DFT results

InTa3S6 (P-62m) by r²SCAN+rVV10 → V/N 21.8 Å3/atom
CuAl3P2Se2 (Pmc21) by HSE → V/N 21.2 Å3/atom
Ba2CeO4 (I4/mmm) by r²SCAN → shear modulus 41 GPa, elastic modulus (E) 108 GPa
Ti12Tl5C8 (R3m), (0001) face by r²SCAN (remark: on (0001), next to Tl) → H2O dissociation barrier relative to the adsorbed molecule at the r2SCAN level 1.50 eV, r2SCAN activation energy for H2O dissociation from the gas phase 1.36 eV, E_ads(dissociated H2O, adjacent fragments, r2SCAN) 0.86 eV, ETS for H2O dissociation in r2SCAN 1.36 eV
aluminum monoselenide (P63/mmc) by HSE06+D3 → V/N 23.9 Å3/atom
In2Ga3AlAs6 (P1) by r²SCAN+rVV10 → energy relative to the most stable decomposition products 12 meV/atom
RbDyTe2 (R-3m) by r²SCAN+rVV10 → incompressibility 32 GPa
orthorhombic LaInO3 (Pnma) by r²SCAN+rVV10 → heat of formation -2.77 eV atom⁻¹
Co3RhSn4 (P-62m), (0001) surface by r²SCAN → γ_surf 1.02 J m-2
La4Ir9B2 (P-3m1) by r²SCAN+rVV10 → V/N 16.9 Å3/atom
Ta2BS2 (R-3m), (0001) surface by GGA-PBEsol → γ_surf 0.04 J m-2
Mg5Pd6Si (Cmmm), (010) surface by r²SCAN (remark: on (010), S next to Mg and Pd, H to Pd) → E_ads(dissociated H2S, adjacent fragments, r2SCAN) -1.42 eV
calcite-type magnesium carbonate, (10-14) face by r²SCAN+rVV10 → IP 7.11 eV
cubic antiperovskite Sr3BiN by r²SCAN → theoretical density 5.66 g/cm³, energy relative to the most stable decomposition products -167 meV/atom, E_coh per atom 3.56 eV atom⁻¹
hexagonal BaTcO3 by r²SCAN (on a learned potential's structures, which DFT didn't relax again where its forces were small, with any size correction from that potential's own relaxations) → Em (Cu_i, lowest-barrier path) 2.06 eV
SiS2 (P21/c) by HSE → calculated energy band gap 4.08 eV
B2 AuCd by r²SCAN → V/N 18.8 Å3/atom; vs experimental value: volume = 18.30 Å³/atom (diffraction)
ScZrNbAl3 (R3m), (11-20) surface by r²SCAN → workfunction 4.19 eV
Ti2NbC2 (C2/c) by r²SCAN → theoretical density 5.63 g/cm³, energy relative to the most stable decomposition products 62 meV/atom, E_coh per atom 6.98 eV atom⁻¹, density of states at the Fermi level 0.45 per eV per atom
Sr2Si5N8 (Pmn21) by r²SCAN → magnetic moment per atom 0.00 μB per atom
Ra2CaH2O2 (I4/mmm) by HSE → magnetic moment per atom 0.00 μB per atom
Cu2GaAlSe4 (I-4) by DD-r²SCANH with spin-orbit coupling → calculated energy band gap 1.80 eV; vs experimental value: CuAl0.5Ga0.5Se2 (alloy): band gap = 2.21 eV (single crystal, 10 K, from A exciton series, wavelength-modulated reflectivity)
Cd2Zn5Cl12 (Cm) by r²SCAN+rVV10 → calculated lowest direct bandgap 2.81 eV
RbLa4InSb2Te2 (R-3m) by r²SCAN+rVV10 → magnetic moment per atom 0.00 μB per atom